First-principles data

Within r2SCAN, L12 Pt3Sn (under biaxial strain of -0.5% in the (111) plane) is found to have a mean atomic volume of 16.2 Å3/atom. In experiments on unstrained Pt3Sn (Pm-3m), the volume is 16.00 Å³/atom (diffraction).
CsNa2LaCl6 (cesium sodium lanthanum chloride) (R3) was studied in PBEsol (remark: without LO-TO splitting), where its highest optical phonon frequency at Γ equals 246 cm^-1.
VRuAgZn (F-43m) was studied in HSE06, where its theoretical E_g equals 0.00 eV.
Within r2SCAN, La3CuO6 (lanthanum copper oxide) (P2/m) (remark: doubtful) is found to have a CBM effective mass of 2.07 m0.
intermetallic Co4Ni (I4/m) was studied in LDA, where its magnetization M equals 1.38 μ_B/atom.
Ba2NiPdO6 (P-3m1) was studied in PBEsol+U, where its m_h* (harmonic average over directions) equals 1.945 m0 and its maximum zone-centre vibrational frequency of the computational cell equals 613.5 cm^-1.
intermetallic RhCu (Amm2) was studied in r2SCAN, where its electron-phonon mass enhancement parameter λ equals 0.313 and its mean free path of electrons at 300 K equals 3.691 nm.
Within r2SCAN, intermetallic AuIn3 (Pmm2) (remark: doubtful: it includes the strain energy of another functional's geometry) is found to have a heat of formation of -0.02 eV/atom.
KBa2SbO (P4/mmm) was studied in HSE06, where its theoretical E_g equals 0.86 eV.
Within r2SCAN+D3(BJ)-ATM, intermetallic YLaPdCu (F-43m) (using the YScPdCu cell parameters) is found to have a density of states within about 0.2 eV of the Fermi energy of 0.686 states/eV per atom and an avg. Fermi velocity v_F of 4.555 10⁵ m/s.
Within PBEsol, Be2CdZnSe4 (beryllium cadmium zinc selenide) (P3m1) (remark: doubtful) is found to have an orientationally averaged electronic relative permittivity ε_r,∞ of 6.840 and a n_avg (long-wavelength limit, mean over directions) of 2.615.
CoSn-type NiIn was studied in HSE06, where its theoretical E_g equals 0.00 eV.